First-principles data

When MgPb2Se3 (Immm) is calculated with DFT (PBEsol), the atomic volume is 26 A^3/atom.
When Ge3PbSSe3 (Cm) is calculated with vdW-DF2, the atomic volume is 29 A^3/atom.
When CaHfPb2O6 (F-43m) is calculated with HSE06 hybrid DFT (remark: doubtful: two programs disagree under PBEsol), the atomic volume is 14 A^3/atom.
We ran HSE06 hybrid DFT on Br6In2NaY (R3) and found that its atomic volume is 36 A^3/atom.
When Rb2I3BrF2 (Pmm2) is calculated with HSE06 hybrid DFT, the atomic volume is 35 A^3/atom.
In experiments on unstrained Bi2O2Se (I4/mmm), the volume is 18.49 Å³/atom (diffraction). When Bi2O2Se (I4/mmm) (+1.5% uniaxial strain along [100]) is calculated with LAK, the atomic volume is 20 A^3/atom.
When Ag3La3Sb4 (I-43d) is calculated with PET-OMat-S (machine-learned potential), the atomic volume is 27 A^3/atom.
When C3I3N3 (R-3c) (at 1.5 GPa) is calculated with HSE06+D3, the atomic volume is 21 A^3/atom.
We ran PET-MAD-S 1.6+D3(BJ) (machine-learned potential) on Ge3Si8Sn9 (C2) (+1% uniaxial strain along [001]) and found that its atomic volume is 27 A^3/atom.
In the lab, unstrained CdF2 (Fm-3m) shows a volume of 13.03 Å³/atom (diffraction). We ran r2SCAN meta-GGA on PbCl2-type cadmium difluoride (+1% biaxial strain in the (010) plane) and found that its atomic volume is 12 A^3/atom.
When Co4Ga2MnV (R-3m) (R-3m order with 50% unlike pairs) is calculated with r2SCAN meta-GGA, the atomic volume is 12 A^3/atom.
When Cu2GeV (I4/mmm) is calculated with DFT (PBEsol), the atomic volume is 13 A^3/atom.
When PdBiSe (P213) is calculated with DFT (PBEsol), the atomic volume is 22 A^3/atom.
When Al6O12Te (R-3) is calculated with HSE06 hybrid DFT, the atomic volume is 9 A^3/atom.
When Se3Sn5Te3Zn (P3m1) is calculated with DFT (PBEsol), the atomic volume is 35 A^3/atom.
When Be3Cd2Se5 (I-4m2) is calculated with r2SCAN meta-GGA, the atomic volume is 21 A^3/atom.